DFT results

As measured, Ti3Pt (Pm-3n) has a = 5.032 Å (A15). According to r²SCAN, A15 Ti$_{3}$Pt has a unit cell dimension a of 5.025 angstrom, a D$_{calc}$ of 8.862 g/cm^3, an average distance from each atom to its closest neighbor of 2.587 angstrom, a d$_{min}$(Ti–first shell) of 2.513 angstrom and a maximum distance from Ti to its first-shell neighbors of 3.077 angstrom.
According to rev-vdW-DF2, TaWMo$_{2}$Se$_{8}$ (space group No. 187) ((0001)-plane biaxial strain: +1.5%) has a density of states within about 0.4 eV of the Fermi energy of 0.216 states/eV per atom, an E$_{strain}$ of 5.948 meV atom⁻¹ and an average in-plane stress (tensile positive) of 3.046 GPa.
According to MGGAC, Ca$_{4}$N$_{2}$HCl (space group No. 166) has a calculated E$_{g}$ (direct) of 2.639 eV.
According to HSE06, Sc$_{6}$IrCo$_{5}$ (space group No. 65) has a total magnetic moment per atom of 0.09 μB per atom.
At the LDA level, Nb$_{5}$W$_{4}$Co (space group No. 123) ((100)-plane biaxial strain: +3%) (remark: not the ground state; doubtful) shows a density of states within about 0.2 eV of the Fermi energy of 0.806 states/eV per atom.
According to MGGAC, Ag$_{3}$TaSSe$_{3}$ (space group No. 160) has a calculated E$_{g}$ (direct) of 2.512 eV.
According to PBEsol, Nb4CrOsB4 (space group P4/m) has a compression modulus of 293 GPa.
According to PBEsol, Nb$_{4}$Ga$_{3}$ (space group No. 139) has an average volume per atom of 16.7 Å3/atom.
As measured, ScAgO2 (R-3m) has an optical gap of 3.8 eV (powder, diffuse reflectance). According to r2SCAN-L, ScAgO$_{2}$ (space group No. 194) has a calculated band gap of 2.36 eV.
At the B3LYP+SOC level, Ga6AlPSb6 (space group Imm2) shows a calculated band gap of 0.94 eV.
At the SOGGA level, La$_{2}$ScAlO$_{6}$ (space group No. 187) shows an electron effective mass m* of 0.56 mₑ.
According to PBEsol, AgMnO$_{2}$ (space group No. 2) has an average volume per atom of 12.1 Å3/atom.
At the AM05 level, Al$_{3}$In$_{3}$P$_{2}$N$_{3}$Sb (space group No. 25) ((100)-plane biaxial strain: +1%) shows a density of states within about 0.4 eV of the Fermi energy of 0.251 states/eV per atom.
At the PET-OMAD-S (machine-learned potential) level, Sn$_{5}$Se$_{5}$S (space group No. 8) shows an average volume per atom of 26.2 Å3/atom.
According to HSE06+D3(BJ), C$_{3}$H$_{3}$P$_{7}$S$_{3}$ (space group No. 2) has a calculated E$_{g}$ (direct) of 0.437 eV.
According to r²SCAN, Cd2Hg3S3Se2 (space group Imm2) has an average volume per atom of 27.2 Å3/atom.